## ordered Mg$_{0.25}$Zn$_{0.75}$O (space group P3m1), +1.5% biaxial strain in the (0001) plane
rigid-ion Morse (force field) results
cell volume per atom: 11.8 A^3/atom

## Co-Ag-Cu compound CoAgCu (space group P3m1)
GGA-PBEsol results
remark: not the ground state
cell volume per atom: 13.0 A^3/atom

## ordered Ge$_{0.25}$Si$_{0.75}$ (space group P2$_1$/m)
WC results
lowest optical-branch frequency at the BZ center (negative for an imaginary mode): 58.97 cm⁻¹

## InTe (space group Fm-3m)
MACE-MPA-0 (machine-learned potential) results
cell volume per atom: 31.2 A^3/atom
lab value: volume 29.22 Å³/atom (diffraction)

## TaSe$_2$ (tantalum selenide), nanosheet
optB86b-vdW results
lowest optical-branch frequency at the BZ center (negative for an imaginary mode): 143.2 cm⁻¹

## Zr-W-Cu compound ZrWCu$_6$ (space group Pmm2)
MACE-MPA-0 (machine-learned potential) results
G$_{VRH}$: 46.09 GPa
aggregate Young's modulus Y (VRH): 125.8 GPa

## Cs$_2$HF (space group R$\bar{3}$m), +1.2% uniaxial strain along [0001]
GGA-PBE results
cell volume per atom: 30.8 A^3/atom

## Sn2CGe (space group P3m1)
GGA-PBE results
unit cell dimension a: 3.953 Å
unit-cell edge length c: 6.712 Å
D$_{calc}$: 5.887 g/cm3
mean NN distance: 2.349 Å
distance from germanium to the closest atom in its first coordination shell: 2.571 Å
d$_{max}$ from Ge to its first coordination shell: 2.688 Å

## Ba$_2$RuPbO$_6$ (barium ruthenium lead oxide) (space group P4/mmm), +3.6% uniaxial strain along [100]
GGA-PBEsol results
net magnetization: 0.28 Bohr magnetons per atom

## W$_3$TaS$_5$Se$_3$ (space group P3m1)
r²SCAN results
electronic density of states near the Fermi level (within about 0.4 eV): 0.209 states/eV per atom

## orthorhombic Al8Cu2PtRu (space group No. 21), -0.75% biaxial strain in the (001) plane
LDA results
cell volume per atom: 14.7 A^3/atom

## cubic PdSe$_2$, -1.5% biaxial strain in the (010) plane
rev-vdW-DF2 results
cell volume per atom: 20.0 A^3/atom
lab value: unstrained PdSe2 (Pbca): volume 21.20 Å³/atom (diffraction)

## beta-NaFeO2-type MgSiN$_2$
PBE+D3 results
m$_e$*: 0.35 m_0

## ordered Hf$_{0.5}$Ti$_{0.5}$SnS$_4$ (space group C2/m)
MACE-MPA-0+D3(BJ) (machine-learned potential) results
cell volume per atom: 21.9 A^3/atom

## rock-salt NaCl (space group Fm$\bar{3}$m)
HSE06@PBE results
theoretical energy gap: 6.49 eV
lab value: band gap 9.0 eV

## NiAs-type NiBi, +2% uniaxial strain along [0001], other dimensions held
r²SCAN results
mean NN distance: 2.698 Å
distance from nickel to the closest atom in its first coordination shell: 2.668 Å
d$_{max}$ from Ni to its first coordination shell: 2.728 Å